Computed values

| crystal | space group | case | theory | remark | result | measured |
|---|---|---|---|---|---|---|
| cubic CrNb3C4 | Pm-3m | +2% biaxial strain in the (001) plane | LDA (VWN) | - | net spin moment 0.2 μB/atom | - |
| monoclinic InSe | C2/m | - | rVV10 | doubtful: it relaxed to a cell whose proportions differ from the given one's by over 8%; without LO-TO splitting | highest Γ-point phonon frequency 201 cm-1 | InSe (gamma (layered), R3m): highest zone-centre phonon = 227 cm⁻¹ (Raman) |
| cubic TaKO3 | Pm-3m | started as Pm-3m | RS-DDH | - | calculated band gap Eg 3.9 eV | band gap = 3.5 eV (powder, diffuse reflectance) |
| tetragonal Pb2ZrBaO6 | P4mm | - | mBJ | doubtful | directionally averaged hole effective mass (harmonic mean) 0.692 m_0 | - |
| CaS2 | Immm | - | hybrid DFT (HSE06) | - | ΔHf -1.4 eV atom⁻¹ | - |
| tetragonal In5RhLa | P4/mmm | - | SCAN | - | calculated band gap Eg 0.0 eV | band gap = 0 eV (a metal, no gap) |
| monoclinic BiLaNa2S4 | P2/m | - | DFT (PBEsol) | - | softest optical mode frequency at q = 0 (negative if unstable) 54.18 cm-1; mean high-frequency relative permittivity 6.680; long-wavelength index of refraction (isotropic average) 2.584 | - |
| Hf2MoPd | Fm-3m | - | hybrid DFT (HSE06) | - | calculated band gap Eg 0.0 eV | - |
| orthorhombic Zn3HgS2Se2 | Cmm2 | - | HISS | - | compression modulus 71 GPa | - |
| rhombohedral InMg2SbO6 | R3 | - | PET-OMat-S (machine-learned potential) | - | elastic tensor component C44 73.28 GPa; Poisson's ratio (Voigt–Reuss–Hill average) 0.280; isotropic aggregate VP 6.738 km/s; polycrystalline transverse sound velocity 3.727 km/s; Debye temperature (elastic) 545.5 K | - |
| KCN | Pmmn | +4.5% shear strain between [001] and [100] | DFT (r2SCAN) | - | E_strain 0.639 meV/atom; tangential stress 0.219 GPa | - |
| cubic InCu4Sc | F-43m | - | DFT (r2SCAN) | without LO-TO splitting | highest Γ-point phonon frequency 305 cm-1 | - |
| tetragonal InGaBaS4 | P4/nbm | - | SevenNet-0 (machine-learned potential) | - | mean atomic volume 28 A^3/atom | - |
| FeCuC5N6O | I4mm | - | DSH | - | net spin moment 0.1 μB/atom | - |
| rhombohedral Cd4HgSTe4 | R3m | - | hybrid DFT (HSE06) | - | me* 0.08 m_0 | - |
| Ru2CoCu | R-3m | - | PET-OMat-S (machine-learned potential) | - | elastic tensor component C44 91.04 GPa; Poisson's ratio (Voigt–Reuss–Hill average) 0.276; isotropic aggregate VP 5.751 km/s; polycrystalline transverse sound velocity 3.199 km/s; Debye temperature (elastic) 454.2 K | - |
| tetragonal Al2PbMn | I4/mmm | - | hybrid DFT (HSE06) | - | calculated band gap Eg 0.0 eV | - |
| tetragonal CuHfSc4 | P4/mmm | on the lattice of Sc4HfAg | DFT (PBEsol) | - | ρλ product along [001] 19.68 10⁻¹⁶ Ω m² | - |
| tetragonal Bi2OS2 | P4/nmm | +4.5% shear strain between [001] and [100] | PET-OMat-S+D3(BJ) (machine-learned potential) | - | softest optical mode frequency at q = 0 (negative if unstable) 24.40 cm-1 | - |
| cinnabar-type HgSe | P3221 | +3% biaxial strain in the (11-20) plane, other dimensions held | HSE06+D3(BJ) | - | calculated direct band gap 1.545 eV; E_strain 9.627 meV/atom; mean biaxial stress (tension positive) 1.785 GPa | unstrained HgSe (F-43m): band gap = 0.0 eV (zero-gap material) |
| BaMgTiSe4 | P4/nbm | - | SevenNet-0 (machine-learned potential) | - | mean atomic volume 32 A^3/atom | - |
| hexagonal Ni2TiGe | P63/mmc | - | hybrid DFT (HSE06) | - | density of states within about 0.2 eV of the Fermi energy 0.523 states/eV per atom | - |
| BaSeWO6 | P3 | - | PET-OMAD-S+D3(BJ) (machine-learned potential) | - | compression modulus 50 GPa | - |
| trigonal GaInPSb | P3m1 | on the lattice of InGaAsSb | hybrid DFT (HSE06) | - | calculated band gap Eg 0.0 eV | - |